Calculated properties

Calculations on the (10-14) surface plane of silver copper aluminum oxide AgCuAl2O4 (#166) with r2SCAN+rVV10 yield an E_surf of 1.26 J m-2.
With DFT-r2SCAN, we obtain for ScAlTe (P4/nmm) a highest magnetic moment on any atom of 0.28 μB, a net magnetization of 0.12 T, a magnitude of the spin polarisation of the Fermi-level density of states of 11 % and an energetic preference for ferromagnetism over the lowest-lying alternative ordering of 12 meV per magnetic atom.
With r2SCAN+rVV10, we obtain for CsHf6Si10Te2 (P-4m2) a mean atomic volume of 19.1 A^3/atom.
Calculations on NaSSeTa (#186) with r2SCAN+rVV10 yield a G-modulus of 55 GPa and a modulus of elasticity in tension of 134 GPa.
Calculations on HfGeO4 (I41/a) (ion: H, by: interstitial, directions: 3) with a search for hops corrected in HSE06 (with a learned potential, which alone relaxed some or all structures) yield a HSE06 3D percolation barrier for interstitial H migration of 0.56 eV.
Calculations on GaO8P2RbSr (#21) with DFT-r2SCAN yield an E_form of -2.55 eV atom⁻¹.
With DFT-r2SCAN, we obtain for the (21-31) surface plane of scandium rhodium oxide Sc3RhO6 (#148) (remark: may be polar) an E_surf of 1.60 J m-2.
Calculations on BaInI3 (P63/m) with DFT-r2SCAN yield a ρ of 5.24 g/cm3, an E_hull (compound itself excluded from the hull) of 1 meV per atom and a cohesion energy of 3.11 eV atom⁻¹.
With r2SCAN+rVV10, we obtain for As4NaO12Tl (#12) a mean atomic volume of 11.0 A^3/atom.
With DFT-HSE06, we obtain for the actinium indium nitride AcInN2 (#33) a calculated min. direct gap of 1.84 eV, a calculated energy gap including spin-orbit interaction of 1.59 eV, a ρ of 7.91 g/cm3 and an E_hull (compound itself excluded from the hull) of 55 meV per atom.
Calculations on the gallium sulfide Ga2S3 (#44) with r2SCAN+rVV10, without spin-orbit coupling, averaged at 300 K, over all directions yield an average effective mass of holes of 1.21 m_e.
Calculations on the nickel niobium oxide Ni4Nb2O9 (#60) with r2SCAN+U (remark: the crystal is unstable) yield an energy required to liberate one O2 molecule of 4.81 eV per molecule.
With r2SCAN+rVV10, we obtain for Cd4PoTe3 (I-42m) an E_form of -0.46 eV atom⁻¹.
Calculations on O47SeSi16Ti8 (#1) with r2SCANh yield a mean atomic volume of 11.8 A^3/atom.
With DFT-HSE06, we obtain for AlAsBeTe (#29) a magnetic moment per atom of 0.00 Bohr magnetons per atom.
With DFT-r2SCAN, we obtain for V_Ag^{×} in cesium silver tantalum telluride Cs2AgTaTe4 (#70) (Ag-rich) an E_f of 1.35 eV.
With DFT-r2SCAN, we obtain for AgAl2AuCu2Ni (#129) (remark: with spin-orbit coupling) an E_hull (compound itself excluded from the hull) of 41 meV per atom.
With DFT-r2SCAN, we obtain for the potassium lutetium telluride KLu2Te4 (#166) a calculated E_gap of 0.00 eV.
Calculations on GdAgHg22Cd8S32 (P-42m) with r2SCAN+rVV10 (remark: the magnetic order is undecided) yield a highest magnetic moment on any atom of 6.97 μB, a net magnetization of 0.05 T and an energetic preference for ferromagnetism over the lowest-lying alternative ordering of 0.0 meV per magnetic atom.
With HSE06+D3, we obtain for the silver zinc aluminum telluride AgZn2AlTe4 (#82) a mean atomic volume of 28.4 A^3/atom.
Calculations on the (1 0 0) surface plane of Na-Ir-Pt-Ga compound Na4IrPt6Ga6 (#229) with DFT-r2SCAN yield an E_surf of 0.99 J m-2.
With DFT-HSE06, we obtain for ordered Zr0.5Ti0.5O2 (#15) a calculated E_gap of 4.74 eV. When Zr0.5Ti0.5O2 (alloy, Pbcn) is measured, the band gap is 3.65 eV (diffuse reflectance at room temperature).
Calculations on Ba3SeSi4 (#140) with DFT-HSE06 yield a calculated E_gap of 1.21 eV.
Calculations on In17PaMo2TcO36 (P1) with DFT-r2SCAN (remark: the magnetic order is undecided) yield a highest magnetic moment on any atom of 1.66 μB, a net magnetization of 0.05 T and an energetic preference for ferromagnetism over the lowest-lying alternative ordering of 0.0 meV per magnetic atom.